Compound, Space group, Case, Method, Remark, Result, experimental value
RhIrW₂, No. 123, -, HSEsol, -, volume 14.3 Å³ per atom, -
Cd₃PdIr₂, No. 65, -, HSE06, without LO-TO splitting, highest zone-center phonon 192 cm⁻¹, -
MoZr2Se3Te3, Cm, -, r2SCAN, not the ground state, density of states within about 0.2 eV of the Fermi level 0.331 states/eV per atom; spin polarisation near the Fermi level 60.38 %; largest spin moment on one atom 1.920 μB, -
Fr2GeCl4, I4/mmm, -, HSE06, -, theoretical band gap 2.28 eV, -
antiperovskite AlGd₃C, -, -, HSE06, -, lowest optical phonon at the zone centre (negative if imaginary) 71.40 cm⁻¹, -
SnSrO₂, No. 59, -, r2SCAN, -, formation energy -2.18 eV per atom, -
RbIBr, C2/m, -, r2SCAN, -, volume 45.8 Å³ per atom, -
W₄Ta₅, No. 164, -, PBEsol, -, bulk modulus 253 GPa, -
Pt4S2Se5Te, P3m1, -, r2SCAN+rVV10, -, density of states within about 0.4 eV of the Fermi level 0.253 states/eV per atom, -
HgZnAg₈Ba₂, No. 187, -, PET-MAD-S 1.6 (machine-learned potential), -, elastic constant C44 21.92 GPa; Poisson's ratio (Hill average) 0.343; longitudinal speed of sound in a polycrystal 3.104 km/s; transverse speed of sound in a polycrystal 1.517 km/s; elastic Debye temperature 178.6 K, -
SrLi₂I₄, No. 12, -, LC-ωPBE, -, lowest optical phonon at the zone centre (negative if imaginary) 30.50 cm⁻¹, -
TiAs, No. 187, "under biaxial strain of -3% in the (0001) plane, other dimensions fixed", TPSS, -, "density of states within about 0.2 eV of the Fermi level 0.726 states/eV per atom; mean Fermi velocity 2.703 10⁵ m/s; spin polarisation near the Fermi level -25.13 %; largest spin moment on one atom 0.511 μB; energy relative to the unstrained cell 25.46 meV/atom; mean in-plane stress, positive in tension -7.534 GPa", -
MoHfFeAl, P4mm, -, r2SCAN, -, density 9.313 g/cm³; mean distance to the nearest neighbour 2.655 Å; lattice constant a 3.006 Å; lattice constant c 7.051 Å; mean distance from the Hf site to its 14 nearest neighbours 3.069 Å, -
Pd₂NiTi, No. 123, -, PBEsol, -, density of states within about 0.4 eV of the Fermi level 0.814 states/eV per atom; highest zone-centre vibration of the computed cell 263.0 cm⁻¹; energy of mixing from TiNi3 and TiPd3 in the Pm-3m structure 31.62 meV/atom, -
Al₅WTi₂, No. 47, -, HSE12s, -, volume 15.4 Å³ per atom, -
CaS₂, No. 140, -, r2SCAN, -, theoretical smallest direct gap 2.434 eV, -
Sc₂Cu₂SO₃, No. 8, -, PBEsol, -, lowest optical phonon at the zone centre (negative if imaginary) 70.70 cm⁻¹, -
AlGa₂In₃As₆, No. 115, -, r2SCAN, without LO-TO splitting, highest zone-center phonon 363 cm⁻¹, -
Ti₂Hf₂O, No. 123, lattice fixed to that of Hf₂Zr₂O, BEEF-vdW, -, density of states within about 0.2 eV of the Fermi level 0.907 states/eV per atom, -
Pd₅Fe₄, No. 139, -, r2SCAN, -, lowest optical phonon at the zone centre (negative if imaginary) 60.76 cm⁻¹, -
SnAuNiPd, No. 119, -, PBEsol, without LO-TO splitting, highest zone-center phonon 194 cm⁻¹, -
Al2NP, Pmm2, -, MACE-MPA-0 (machine-learned potential), -, volume 14.8 Å³ per atom, -
Fe₅Hf, No. 216, "+3.6% strain along the [110] axis, no transverse cell relaxation", OFR2, -, magnetic moment 1.90 μB per atom, -
3C-SiC, No. 216, shear strain of +0.75% between the [110] and [001] directions, DD-RSH-CAM, -, theoretical band gap 2.42 eV, "unstrained SiC (3C, F-43m): band gap = 2.36 eV (approximate)"
Nb₃TaCN, No. 8, lattice fixed to that of TaMo₃CN, PBEsol, -, "density of states within about 0.2 eV of the Fermi level 0.620 states/eV per atom; Drude plasma energy (mean over directions) 5.425 eV; resistivity times mean free path, ρλ (mean over directions) 8.343 10⁻¹⁶ Ω m²", -
Ru₂W₂CN, No. 6, -, HISS, -, theoretical band gap 0.00 eV, -
ScBiO₃, No. 161, -, PBEsol, -, volume 13.5 Å³ per atom, ScBiO3 (C2): volume = 13.73 Å³/atom (diffraction)
YScSb, P4/nmm, -, r2SCAN, -, "resistivity times mean free path, ρλ (along c) 66.05 10⁻¹⁶ Ω m²", -
InAlPSb, P-4m2, -, r2SCAN, -, formation energy -0.32 eV per atom, -
Ir₂WV, No. 65, -, LDA, -, density of states within about 0.2 eV of the Fermi level 0.777 states/eV per atom; mean Fermi velocity 4.941 10⁵ m/s, -
Heusler GaMnCo₂, -, uniaxial strain ε = +3% along [111], LDA, -, magnetic moment 1.01 μB per atom, "unstrained GaMnCo2 (Fm-3m): saturation moment per atom = 1.018 μB (single crystal, 5 K, SQUID magnetometry)"
Ge₃Si₄, No. 160, -, r2SCAN, -, lowest optical phonon at the zone centre (negative if imaginary) 48.43 cm⁻¹; mean lattice thermal conductivity at 300 K 47.82 W/(m K); lattice thermal conductivity across the c axis at 300 K 58.05 W/(m K); lattice thermal conductivity along the c axis at 300 K 27.36 W/(m K); mean lattice thermal conductivity at 300 K with a single isotope of each element 55.59 W/(m K), -